C15 HfZn<sub>2</sub> by PET-OMat-S (machine-learned potential) => average volume per atom 16.5 Å^3/atom [expt.: volume = 16.34 Å³/atom (diffraction)]